DFT results

Task: estimate the PBEsol result for tetragonal Ca2Au4GaGe3 (space group P-4m2, No. 115).
Answer: density 9.595 g/cm³, mean distance to the nearest neighbour 2.681 Å, lattice constant a 4.286 Å, lattice constant c 10.89 Å and mean distance from the Ca site to its 16 nearest neighbours 3.369 Å

Task: estimate the rev-vdW-DF2 result for ZrHfSnS6 (space group P3m1).
Answer: volume 22 Å³ per atom

Q: What does r²SCAN+SOC give for tetragonal Cu3Sn (space group I4/mmm, No. 139)?
A: The energy of formation is 0.1 eV per atom.
When Cu3Sn (phase not stated) is measured, the formation enthalpy is -30.1 kJ/mol.

Q: What does HSE12s give for InCu5Sn2 (space group Pmm2)?
A: The calculated band gap is 0.0 eV.

Q: What does PBEsol give for trigonal ZnS (zinc(II) sulfide) (space group P3m1, No. 156)?
A: The calculated band gap is 2.1 eV.
In the lab, ZnS (phase not stated) shows a band gap of 3.7 eV (298 K).

Q: What does mBEEF give for trigonal RuNi2Al3 (space group P-3m1, No. 164)?
A: The density of states within about 0.2 eV of the Fermi level is 0.498 states/eV per atom.

Q: What does r2SCAN give for Gd2Li2In (space group P4/mbm)?
A: The bulk modulus is 40 GPa.

Task: estimate the PBEsol result for tetragonal CrPd3 (space group I4/mmm, No. 139) (pressure: 7.5 GPa).
Answer: calculated band gap 0.0 eV

Q: What does MEAM (force field) give for tetragonal Mn3Ni (space group I4/mmm, No. 139)?
A: The elastic constant C44 is 62.18 GPa, the Poisson's ratio (Hill average) is 0.353, the longitudinal speed of sound in a polycrystal is 5.228 km/s, the transverse speed of sound in a polycrystal is 2.494 km/s and the elastic Debye temperature is 363.6 K.

Task: estimate the MACE-MPA-0 (machine-learned potential) result for hexagonal Sr2NiCuAs2 (space group P-6m2, No. 187).
Answer: lowest optical phonon at the zone centre (negative if imaginary) 72.36 cm⁻¹

Task: estimate the r2SCAN result for B2 TiRu (space group Pm-3m) (+0.75% uniaxial strain along [111]).
Answer: volume 15 Å³ per atom
As measured, unstrained TiRu (Pm-3m) has a volume of 14.47 Å³/atom (diffraction).

Q: What does r2SCAN give for Y2TaMoCSi2 (space group Cm)?
A: The energy of formation is -0.7 eV per atom.

Task: estimate the HSE06 result for rhombohedral Y3GaAl3P7 (space group R3m, No. 160).
Answer: volume 25 Å³ per atom

Q: What does HSE06 give for triclinic PdO2F2 (space group P-1, No. 2)?
A: The calculated band gap is 2.1 eV.

Task: estimate the PBEsol result for tetragonal Gd4BiSbN4 (space group P4/mmm, No. 123).
Answer: lowest optical phonon at the zone centre (negative if imaginary) 27.68 cm⁻¹

Q: What does GLLB-SC give for monoclinic BaGe3Te4 (space group Pm, No. 6) (biaxially strained by +1.5% in the (100) plane, cell otherwise fixed)?
A: The hole mass (harmonic mean over directions) is 0.609 m_e.